DFT results

According to DFT (PBEsol), the indium copper oxide InCu3O2 [R-3m, rhombohedral] (pressure: 5 GPa) (remark: doubtful) has a unit-cell edge length c of 9.661 Å, a d_min(O–first shell) of 1.826 Å and a distance from O to its farthest first-shell neighbor of 1.826 Å.

At the DFT (PBEsol) level, CaInFeF6 [P312] (remark: doubtful) shows a unit-cell edge length c of 5.493 Å.

At the DFT (r2SCAN) level, the yttrium chromium nitride Y2CrN [R-3m, rhombohedral] (remark: doubtful) shows a unit-cell edge length c of 23.81 Å.

According to DFT (r2SCAN), the calcium strontium sulfide CaSr3S4 [P4/mmm, tetragonal] (under biaxial strain of -1.5% in the (100) plane) has a unit-cell edge length c of 11.73 Å, a density ρ of 3.442 g/cm³, a mean distance to the closest neighbouring atom of 2.900 Å, a d_min(Sr–first shell) of 2.894 Å, a distance from Sr to its farthest first-shell neighbor of 3.011 Å and an εzz (z normal to the (100) plane) of 0.960 %.

According to DFT (r2SCAN), the hafnium gallium carbide Hf2GaC [R-3m, rhombohedral] (uniaxial [11-20] strain of +1.5%) has a unit-cell edge length c of 20.71 Å, a density ρ of 11.21 g/cm³, a mean distance to the closest neighbouring atom of 2.425 Å, a d_min(Hf–first shell) of 2.262 Å, a distance from Hf to its farthest first-shell neighbor of 2.282 Å and an average Poisson strain of -0.330 %.

According to DFT (r2SCAN), the potassium lanthanum cesium iodide KLaCs2I6 [R3, rhombohedral] (remark: doubtful: two programs disagree under PBEsol) has a unit-cell edge length c of 21.55 Å.

According to DFT (r2SCAN), Cs2WO2S2 [C2/c, monoclinic] (under biaxial strain of -1.5% in the (001) plane) (remark: doubtful: two programs disagree under PBEsol) has a unit-cell edge length c of 10.15 Å.

According to DFT (r2SCAN), the lanthanum copper tin selenide La3CuSnSe7 [P63, hexagonal] (uniaxial [11-20] strain of -1.5%) has a unit-cell edge length c of 6.454 Å, a density ρ of 5.990 g/cm³, a mean distance to the closest neighbouring atom of 2.580 Å, a d_min(Sn–first shell) of 2.501 Å, a distance from Sn to its farthest first-shell neighbor of 2.543 Å and an average Poisson strain of 0.566 %. Experimentally, unstrained La3CuSnSe7 (hexagonal, P63) has a = 10.721, c = 6.277 Å and a density of 6.1208 g/cm³ (calculated from X-ray cell).

At the hybrid DFT (HSE06) level, CaMgPH [R-3m, rhombohedral] (under biaxial strain of +1% in the (11-20) plane) shows a unit-cell edge length c of 29.45 Å, a density ρ of 2.126 g/cm³, a mean distance to the closest neighbouring atom of 2.270 Å, a d_min(P–first shell) of 2.519 Å, a distance from P to its farthest first-shell neighbor of 2.528 Å and an εzz (z normal to the (11-20) plane) of -0.543 %.

At the DFT (r2SCAN) level, the yttrium hafnium nitride YHf2N3 [I4/mmm, tetragonal] (remark: doubtful) shows a unit-cell edge length c of 13.85 Å.

At the DFT (r2SCAN) level, ilmenite-type ZnSnO3 [R-3, rhombohedral] (remark: doubtful: two programs disagree under PBEsol) shows a unit-cell edge length c of 14.06 Å. When ZnSnO3 (R-3) is measured, a = 5.284, c = 14.091 Å (powder, X-ray diffraction).

According to DFT (r2SCAN), BaAl2B2O7 [R32, rhombohedral] (remark: doubtful) has a unit-cell edge length c of 21.99 Å. In experiments on it, a = 5.001, c = 24.378 Å.

According to DFT (r2SCAN), the Sr-Hg-Ga compound SrHg3Ga [I4mm, tetragonal] (uniaxial [100] strain of -1.5%) has a unit-cell edge length c of 11.50 Å, a density ρ of 9.983 g/cm³, a mean distance to the closest neighbouring atom of 2.829 Å, a d_min(Sr–first shell) of 3.517 Å, a distance from Sr to its farthest first-shell neighbor of 3.811 Å and an average Poisson strain of 0.442 %.

According to DFT (PBEsol), the sodium scandium selenide NaScSe2 [I-42d, tetragonal] (remark: doubtful) has a unit-cell edge length c of 9.747 Å.

At the DFT (r2SCAN) level, Al5P4As [I-4m2, tetragonal] (uniaxial [100] strain of -2.4%) shows a unit-cell edge length c of 27.86 Å, a density ρ of 2.681 g/cm³, a mean distance to the closest neighbouring atom of 2.366 Å, a d_min(As–first shell) of 2.416 Å, a distance from As to its farthest first-shell neighbor of 2.429 Å and an average Poisson strain of 0.583 %.

According to DFT (r2SCAN), the iron nitride Fe3N2 [I4/mmm, tetragonal] (remark: not the ground state; doubtful: the cells may be in different spin or electronic states, so their differences needn't come from the stated change) has a unit-cell edge length c of 11.62 Å, a density ρ of 6.604 g/cm³, a mean distance to the closest neighbouring atom of 1.933 Å, a d_min(Fe–first shell) of 1.850 Å and a distance from Fe to its farthest first-shell neighbor of 2.076 Å.